crystal & space group & system & experimental value & method & remark & result \\
\hline
HgPF6Br & P1 & sheet, 2 layers & - & DFT (LDA) & doubtful & ionization potential (IP) 10.20 eV \\
BaAuAl$_2$Ge & No. 107 & - & - & PET-MAD-S 1.6 (machine-learned potential) & - & VRH shear modulus G 43.22 GPa; VRH-averaged elastic modulus E 106.2 GPa; C11 122.8 GPa; C12 34.38 GPa; C13 46.04 GPa; C33 91.80 GPa \\
Ag$_2$ZnSiO$_4$ & No. 82 & - & - & DFT-HSE06 & - & calculated smallest direct gap 2.523 eV \\
Hf3TaSe4Te4 & Cm & sheet, 2 layers & - & MS1 & - & work function 4.80 eV \\
V$_8$Sn & No. 139 & - & - & N12 & doubtful: it includes the strain energy of another functional's geometry & E$_f$ -0.04 eV per atom \\
YFe$_2$Ge$_2$ & No. 139 & (1 0 0)-oriented surface, slab thickness = 5.9 Å & - & optB88-vdW & doubtful: it includes the strain energy of another functional's geometry & surface formation energy 1.93 J/m2 \\
VSn & - & (10$\bar{1}$1)-oriented film, thickness ~8 Å, In replacing the outermost Sn atoms & - & DFT-PBEsol & - & work function 3.96 eV \\
Ag$_2$CdSiTe$_4$ & No. 121 & (1 0 0)-oriented surface, slab thickness = 6.3 Å & - & DFT-PBEsol & - & ionization potential (IP) 5.13 eV \\
elemental rhodium & No. 166 & (0001)-oriented surface, slab thickness = 19.6 Å & Rh (Fm-3m): work function = 4.65 eV & DFT-PBEsol & - & work function 5.23 eV \\
pentacopper silicide & No. 8 & - & - & SG4 & - & average DOS within approximately ±0.4 eV of the Fermi level 0.296 states/eV per atom \\
Sr$_2$Pd$_2$In$_3$ & No. 12 & tin on the indium site (4-fold site), 1 out of 12 & - & DFT-PBEsol & - & ΔE$_{sub}$ -0.35 eV \\
W$_2$Mo$_{13}$ & No. 2 & - & - & MACE-MPA-0 (machine-learned potential) & - & incompressibility 317 GPa \\
MgHfSb & No. 129 & - & - & DFT (LDA) & - & cell volume per atom 21.7 Å³/atom \\
MnPdTe$_2$ & No. 160 & two-dimensional (2D) nanosheet, 2 layers thick & - & rVV10 & - & cleavage energy 0.53 J/m2 \\
SrSn$_2$As$_2$ & No. 166 & (11$\bar{2}$0)-oriented surface, slab thickness = 4.2 Å & - & HISS+SOC & - & calculated smallest direct gap 0.508 eV \\
Zn$_5$HgSe$_6$ & No. 1 & - & - & rev-vdW-DF2 & - & cell volume per atom 21.8 Å³/atom \\
NbW4Mo & Cmm2 & (010) surface, 13.4 Å film & - & DFT-r2SCAN & - & surface formation energy 3.24 J/m2 \\
K$_2$CuVSe$_4$ & No. 70 & (1 0 0)-oriented surface, slab thickness = 4.2 Å & - & r²SCAN+rVV10 & - & electron affinity χ 3.89 eV \\
Rb$_2$CuTaS$_4$ & No. 70 & - & volume = 28.19 Å³/atom (diffraction) & DFT-r2SCAN & - & cell volume per atom 28.6 Å³/atom \\
Mg3Y3Cu2Ga & P31m & neutral Ga-on-Y antisite, 27-atom cell & - & DFT-PBEsol & - & average DOS within approximately ±0.4 eV of the Fermi level 0.671 states/eV per atom \\
La$_3$Al$_3$TlSn$_2$ & No. 8 & - & - & SevenNet-0 (machine-learned potential) & - & E$_f$ -0.54 eV per atom \\
AgAlTe2 & I-42d & Sn substituting for Te, 1 in 16 & - & AM05 & doubtful: it includes the strain energy of another functional's geometry & ΔE$_{sub}$ 2.02 eV \\
Ti$_2$Te$_3$ & No. 12 & (1 0 0)-oriented surface, slab thickness = 6.0 Å & - & HISS & - & electron affinity χ 4.25 eV \\
tungstia & No. 19 & niobium on the tungsten site, 1 out of 8 & - & DFT-HSE06 & doubtful: the run may have ended in a false, metastable or unconverged electronic or spin state & ΔE$_{sub}$ 0.71 eV \\
KIrS$_2$ & No. 166 & (11$\bar{2}$0)-oriented surface, slab thickness = 9.3 Å & - & DFT-PBEsol & - & electron affinity χ 3.25 eV \\
Cu$_2$GeSeTe$_2$ & No. 44 & (1 0 0)-oriented surface, slab thickness = 4.2 Å & - & PET-OMat-S (machine-learned potential) & - & surface formation energy 0.27 J/m2 \\
PtTe & No. 131 & (1 0 1)-oriented surface, slab thickness = 3.4 Å & - & DFT-PBEsol & doubtful & average DOS within approximately ±0.2 eV of the Fermi level 0.831 states/eV per atom \\
PtSnTa2Se8 & P3m1 & neutral Ta vacancy (site 2 of 2), 36-atom cell, from the pure elements & - & r²SCAN+D3(BJ) & - & energy of formation 3.18 eV \\
LiNbO3-type zinc tin trioxide & - & silver on the tin site, 1 out of 8 & undoped ZnSnO3 (R3c): band gap = 3.4 eV & DFT (LDA) & - & calculated largest E$_g$ near the Fermi energy 0.639 eV; calculated E$_{gap}$ (HOMO-LUMO) 0.000 eV \\
GaO & Immm & (010) surface, 4.0 Å film & - & DFT-PBEsol & - & surface formation energy 0.46 J/m2 \\
SnGe$_4$Si$_9$ & No. 160 & neutral germanium on the silicon site (site 8 of 9), 42 atoms per supercell & - & GFN1-xTB (tight binding) & - & average DOS within approximately ±0.4 eV of the Fermi level 0.127 states/eV per atom \\
NiCu$_3$ & No. 123 & (1 1 0)-oriented surface, slab thickness = 5.3 Å & - & DFT-r2SCAN & - & surface formation energy 2.01 J/m2 \\